ZnPb₃SeTe₃ in Amm2, no. 38 was studied in hybrid DFT (HSE06), where its volume equals 33.0 Å³/atom.
YMg₂Si₂ in P4/mmm, no. 123 (under biaxial strain of -1.6% in the (001) plane) was studied in WC, where its density of states within about 0.2 eV of the Fermi level equals 0.383 states/eV per atom, its energy relative to the unstrained cell equals 5.334 meV/atom and its mean in-plane stress, positive in tension equals -2.522 GPa.
Within HSEsol, Pt₂Ta in Immm, no. 71 (external pressure of 6 GPa) is found to have a lowest optical phonon at the zone centre (negative if imaginary) of 119.0 cm⁻¹.
Ta8Co3Si in P422 was studied in DFT-PBEsol, where its volume equals 15.3 Å³/atom.
ordered Hf₀.₂₅Zr₀.₇₅C in Cmmm, no. 65 was studied in DFT (r2SCAN), where its resistivity at 300 K equals 17.4 μΩ cm.
Li₃SbS₄ in I4̄2m, no. 121 was studied in hybrid DFT (HSE06), where its computed band gap equals 3.35 eV.
Within HSE06+D3(BJ), Sb₂O₃ in P2₁/c, no. 14 (under biaxial strain of -2.4% in the (010) plane) (remark: without LO-TO splitting) is found to have a highest zone-center phonon of 702 cm-1. In the lab, unstrained Sb2O3 (Pccn) shows a highest zone-centre phonon of 683 cm⁻¹ (by Raman scattering).
Within DFT-PBEsol, Mo₂VHf₂ in R3̄m, no. 166 is found to have a lowest optical phonon at the zone centre (negative if imaginary) of 122.5 cm⁻¹.
Ga4Al2PSb5 in P3m1 was studied in DFT-PBEsol, where its formation energy equals -0.14 eV/atom.
Within hybrid DFT (HSE06), MnO in Cmc2₁, no. 36 (-3% biaxial strain parallel to (001), zero out-of-plane strain) is found to have a computed band gap of 1.92 eV. In experiments on unstrained MnO (Fm-3m), the band gap is 3.6 eV (298 K).
KTe in P6₃/mmc, no. 194 was studied in PET-OMat-S (machine-learned potential), where its volume equals 42.9 Å³/atom. Measurements on KTe (P63/mmc) find a volume of 42.70 Å³/atom (diffraction).
Ag₄ZrSc in P4/mmm, no. 123 was studied in DFT (r2SCAN), where its lattice constant a equals 3.539 Å, its lattice constant c equals 8.951 Å, its density equals 8.407 g/cm³, its mean distance to the nearest neighbour equals 2.901 Å and its mean distance from Zr to its 10 nearest neighbours equals 2.950 Å.
Within PET-OMAD-S (machine-learned potential), YLaPS in R3m, no. 160 is found to have a bulk modulus of 87 GPa.
Within PET-OMat-S (machine-learned potential), Pt₂Co₃Cu in P2/m, no. 10 is found to have a bulk modulus of 179 GPa.
Within DFT-PBEsol, IrPd in P-6m2 (remark: without LO-TO splitting) is found to have a highest zone-center phonon of 214 cm-1.
GaLa₃O in P4/mmm, no. 123 was studied in hybrid DFT (HSE06), where its computed band gap equals 0.00 eV.
Ag2GeSn in P4/mmm was studied in DFT-PBEsol, where its elastic constant C33 equals 115.2 GPa, its elastic constant C44 equals 3.75 GPa, its Drude plasma energy (mean over directions) equals 8.053 eV, its Drude plasma energy (in the basal plane) equals 8.291 eV, its Drude plasma energy (along c) equals 7.554 eV and its resistivity times mean free path, ρλ (mean over directions) equals 9.356 10⁻¹⁶ Ω m².
Within hybrid DFT (HSE06), RbAgSe in P4/nmm (on the lattice of RbNaSe) is found to have a mean distance to the nearest neighbour of 3.087 Å and a mean distance from the Ag site to its 4 nearest neighbours of 2.858 Å.
Within HSE06+D3, Sr₂TeI₂ in P3̄m1, no. 164 (+2% biaxial strain parallel to (0001), zero out-of-plane strain) is found to have a computed smallest direct gap of 4.194 eV, an energy relative to the unstrained cell of 4.005 meV/atom and a mean in-plane stress, positive in tension of 0.798 GPa.
Within MACE-MPA-0 (machine-learned potential), half-Heusler PtTiGe (under biaxial strain of +1.5% in the (110) plane) is found to have a volume of 18.2 Å³/atom.
Within DFT (LDA), Sn₃S₃Se₂Te in P3m1, no. 156 (remark: doubtful: it includes the strain energy of another functional's geometry) is found to have a formation energy of -0.34 eV/atom.
Within DFT-PBEsol, Y2Fe4Si3Ge in Amm2 is found to have a volume of 14.7 Å³/atom.
Fe₂LiSi in Fm3̄m, no. 225 was studied in DFT-PBEsol, where its magnetic moment equals 0.59 μB/atom.
Ag2ZnSnS4 in I-42m (+1% biaxial strain in the (001) plane) was studied in BEEF-vdW (remark: without LO-TO splitting), where its highest zone-center phonon equals 309 cm-1.
Within DFT-PBEsol, In₂Ti₆O in Fm3̄m, no. 225 is found to have a longitudinal speed of sound in a polycrystal of 5.848 km/s, a transverse speed of sound in a polycrystal of 3.019 km/s and an elastic Debye temperature of 402.5 K.
Pt₃Au in Pmmm, no. 47 (same cell size and shape as RhPt₃) was studied in DFT-PBEsol, where its electron-phonon coupling constant λ equals 0.312 and its electrons' mean free path at 300 K equals 9.253 nm.
Within DFT (r2SCAN), ordered Hf₀.₅Zr₀.₅In₀.₅Al₀.₅ in P4mm, no. 99 is found to have a resistivity times mean free path, ρλ (in the basal plane) of 9.080 10⁻¹⁶ Ω m² and a resistivity times mean free path, ρλ (along c) of 35.37 10⁻¹⁶ Ω m².
Within rVV10, Pt₂HfS₃Se₃ in P3m1, no. 156 is found to have a shear modulus (Hill average) of 30.46 GPa, a Young's modulus (Hill average) of 75.09 GPa, an elastic constant C11 of 152.3 GPa, an elastic constant C12 of 40.88 GPa and an elastic constant C13 of 22.79 GPa.
RhSrSi₆ in P4/mmm, no. 123 was studied in MS-PBEl, where its volume equals 17.2 Å³/atom.
Within WC, Ru2Pt in I4/mmm is found to have a formation energy of -0.01 eV/atom.
Within hybrid DFT (HSE06), Hf2CoN in Cmcm (-1.6% uniaxial strain along [010]) is found to have a computed band gap of 0.00 eV.
Ga₃NPSb in P3m1, no. 156 was studied in mBEEF, where its density of states within about 0.2 eV of the Fermi level equals 0.144 states/eV per atom.